* tetragonal LaRhP (#109): vdW-DF3-opt2 atomic volume 20.4 Å3/atom
* tetragonal KLaZr$_2$O$_6$ (#123): MACE-MPA-0 (machine-learned potential) atomic volume 14.5 Å3/atom
* tetragonal YCo$_2$Si$_2$ (#139), at 20 GPa: OFR2 atomic volume 12.9 Å3/atom
* monoclinic TaNb$_2$Ni$_2$Al$_7$ (#8), at 8 GPa: r2SCAN meta-GGA atomic volume 14.3 Å3/atom
* InAu2Bi (Pmma): PET-OMat-S (machine-learned potential) atomic volume 25.1 Å3/atom
* tetragonal Na$_5$CuO$_2$Te (#123): GGA-PBEsol atomic volume 20.5 Å3/atom
* YSc2GaN4 (P1), P1 order with 54% unlike pairs: GGA-PBEsol (remark: doubtful: it relaxed to a cell whose proportions differ from the given one's by over 8%) atomic volume 11.6 Å3/atom
* trigonal BaSi$_2$, +1.5% biaxial strain in the (11-20) plane: r2SCAN meta-GGA atomic volume 26.1 Å3/atom; vs experiment: unstrained BaSi2 (P-3m1): volume = 25.20 Å³/atom (diffraction)
* cubic Tl$_2$SnCl$_6$ (#225), +1.5% biaxial strain in the (001) plane: PET-OMat-S (machine-learned potential) atomic volume 30.4 Å3/atom; vs experiment: unstrained Tl2SnCl6 (Fm-3m): volume = 27.53 Å³/atom (diffraction)
* monoclinic Ru$_6$CuRhAl$_{16}$ (#12), +2% biaxial strain in the (001) plane: r2SCAN meta-GGA atomic volume 14.1 Å3/atom
* tetragonal Li$_2$SrNb$_2$O$_7$ (#139), +0.5% biaxial strain in the (001) plane: PET-MAD-S 1.6 (machine-learned potential) atomic volume 11.8 Å3/atom; vs experiment: unstrained Li2SrNb2O7 (I4/mmm): volume = 11.76 Å³/atom (diffraction)
* rhombohedral Sc$_4$IrCu$_2$Zn (#166): r2SCAN meta-GGA atomic volume 17.2 Å3/atom
* rhombohedral Sn$_2$Ge$_5$Te$_7$ (#166): GGA-PBEsol atomic volume 27.2 Å3/atom
* MnP-type IrSi: r2SCAN meta-GGA atomic volume 14.2 Å3/atom; vs experiment: volume = 13.99 Å³/atom (diffraction)
* Mg2PbZnTe4 (Cm): GGA-PBEsol atomic volume 32.1 Å3/atom
* Hf2Zr2N3 (R3m), +0.8% uniaxial strain along [0001]: GGA-PBEsol atomic volume 13.3 Å3/atom
* NiCu (Pm-3m): SCAN+rVV10 atomic volume 10.7 Å3/atom
* monoclinic ReSnTeS$_2$Se (#8), +3% biaxial strain in the (010) plane: GGA-PBEsol atomic volume 24.3 Å3/atom
* rhombohedral Sn$_3$GeSi$_{10}$ (#160): DFT-LDA atomic volume 22.8 Å3/atom
* Hf4Sb2AsP (P-3m1): GGA-PBEsol atomic volume 20.5 Å3/atom
* orthorhombic SnGe$_{10}$C$_3$ (#44): GGA-PBEsol atomic volume 18.6 Å3/atom
* tetragonal WPdNi$_6$ (#123): EAM (force field) atomic volume 11.9 Å3/atom
* rhombohedral N (#167), at 1 GPa: r²SCAN+D3(BJ) (remark: doubtful: the pseudopotential, basis or grid may have caused an error) atomic volume 16.8 Å3/atom
* rhombohedral Pb$_2$LaTaO$_6$ (#148): GGA-PBEsol atomic volume 15.3 Å3/atom
* AlW5 (C2/m): PET-OMAD-S (machine-learned potential) atomic volume 15.5 Å3/atom
* tetragonal BaPbCoGe$_2$ (#107): SevenNet-l3i5 (machine-learned potential) atomic volume 23.4 Å3/atom
* tetragonal Lu$_2$IrCo (#123): MS-PBEl atomic volume 18.2 Å3/atom
* lead manganese tungstate (Pb2MnWO6) (Fm-3m): GGA-PBEsol atomic volume 12.7 Å3/atom
* trigonal Hf$_2$TaVS$_8$ (#156): vdW-DF2 atomic volume 22.6 Å3/atom
* C10H4Cl2N4Se4 (P21/c): PET-OMat-S+D3(BJ) (machine-learned potential) (remark: doubtful: it relaxed to a cell whose proportions differ from the given one's by over 8%) atomic volume 14.3 Å3/atom
* hexagonal MoNi$_5$ (#189): GGA-PBEsol atomic volume 11.1 Å3/atom
* cubic Ag$_7$In (#225): GGA-PBEsol atomic volume 17.2 Å3/atom